DFT results

| Compound | Space group | Case | Theory | Remark | Net moment [μB/atom] | experiment |
|---|---|---|---|---|---|---|
| FeNa$_{2}$H$_{4}$ | I4/mmm | - | DFT-PBEsol | doubtful | 0.15 | - |
| MnCuS$_{2}$ | P6$_{3}$/mmc | - | vdW-DF | - | 0.51 | - |
| rutile vanadium dioxide | P4$_{2}$/mnm | - | WC | - | 0.33 | - |
| Ni$_{8}$Si | I4/mmm | - | DFT (r2SCAN) | - | 0.43 | - |
| MnSrP | P4/nmm | under 4.5 GPa pressure | PBEsol+SOC | - | 0.52 | - |
| WCuO$_{3}$F$_{2}$ | P2$_{1}$/m | - | DFT (r2SCAN) | - | 0.14 | - |
| SnV$_{2}$WS$_{8}$ | P2/m | - | HSE06+D3(BJ) | doubtful: the cell isn't fully relaxed | 0.21 | - |
| Al$_{11}$Cr$_{4}$ | P$\bar{1}$ | under 12 GPa pressure | SOGGA | doubtful: the cells may differ in a second way, such as a distortion that only some of them made, so their differences needn't come from the stated change | 0.00 | - |
| Ir$_{8}$Fe | I4/mmm | (001) plane strained biaxially by +3%, remaining dimensions unchanged | DFT (r2SCAN) | - | 0.22 | - |
| In$_{3}$AuPt$_{2}$Gd$_{3}$ | P$\bar{6}$2m | fixed La$_{3}$Pt$_{2}$AuIn$_{3}$ cell | HSEsol | - | 2.47 | - |
| FeAc$_{2}$NaSe$_{6}$ | Fm$\bar{3}$m | - | DFT-PBEsol | - | 0.24 | - |
| Al$_{2}$Mn | P4/mmm | - | hybrid DFT (HSE06) | - | 0.86 | - |
| Ni$_{3}$PtCo$_{2}$Fe$_{4}$ | Amm2 | - | DFT (r2SCAN) | - | 1.78 | - |
| Mn$_{3}$Ge | I4/mmm | - | LDA (VWN) | - | 0.20 | saturation moment per atom 0.23 μB (D0_22, 298 K, composition Mn3.4Ge) |
| GaCr | Pm$\bar{3}$m | - | WC | - | 0.00 | - |
| Pt$_{4}$Co | R$\bar{3}$m | parallel spins | DFT (LDA) | - | 0.53 | - |
| Fe$_{7}$Nb$_{6}$ | R$\bar{3}$m | fixed Nb$_{6}$V$_{7}$ cell | DFT-PBEsol | - | 0.80 | - |
| barium chromate(V) (Ba$_{3}$Cr$_{2}$O$_{8}$) | R$\bar{3}$m | - | hybrid DFT (HSE06) | - | 0.15 | - |
| fluorite-type americium dioxide | - | (001) plane strained biaxially by +0.75% | DFT (r2SCAN) | - | 1.67 | - |
| Mn$_{2}$YP$_{2}$ | I4/mmm | - | DFT (r2SCAN) | doubtful: it relaxed to a cell whose proportions differ from the given one's by over 8% | 0.97 | - |
| CeRu2As2 | I4/mmm | - | r²SCAN-L | - | 0.16 | saturation moment per atom 0.234 μB (powder, in a saturating field, along c, 2 K, high-field magnetisation along the easy axis) |
| MnS6F2 | C2/m | spins alternating (010) planes | r²SCAN+rVV10 | - | 0.00 | - |
| Ni5Pd2Zn | I4/mmm | - | DFT (r2SCAN) | - | 0.40 | - |
| Co$_{2}$WNb$_{3}$Ge$_{3}$ | Amm2 | - | hybrid DFT (HSE06) | - | 0.23 | - |
| chromium(II) sulfide (CrS) | P6$_{3}$/mmc | (0001) plane strained biaxially by +1.2% | DFT-PBEsol | - | 0.00 | - |
| MnSn | C2/m | - | AM05 | - | 1.50 | - |
| PtRh$_{5}$Fe$_{2}$ | I4/mmm | - | optB86b-vdW | - | 0.95 | - |
| NiCoFe$_{2}$ | I4/mmm | - | vdW-DF2 | - | 1.81 | - |
| MoV$_{2}$NiO$_{6}$ | R3 | - | BEEF-vdW | not the ground state | 0.10 | - |
| Co$_{5}$Ti | Cm | (010) plane strained biaxially by +1.5% | DFT (r2SCAN) | doubtful: a reported test of magnetic order or of stability may not show what is said of it | 1.11 | - |
| FeRhPdMn | I-4m2 | at 6 GPa | r²SCAN-L | - | 0.06 | - |
| SnGa$_{2}$Mn$_{5}$ | I$\bar{4}$m2 | - | hybrid DFT (HSE06) | not the ground state | 0.00 | - |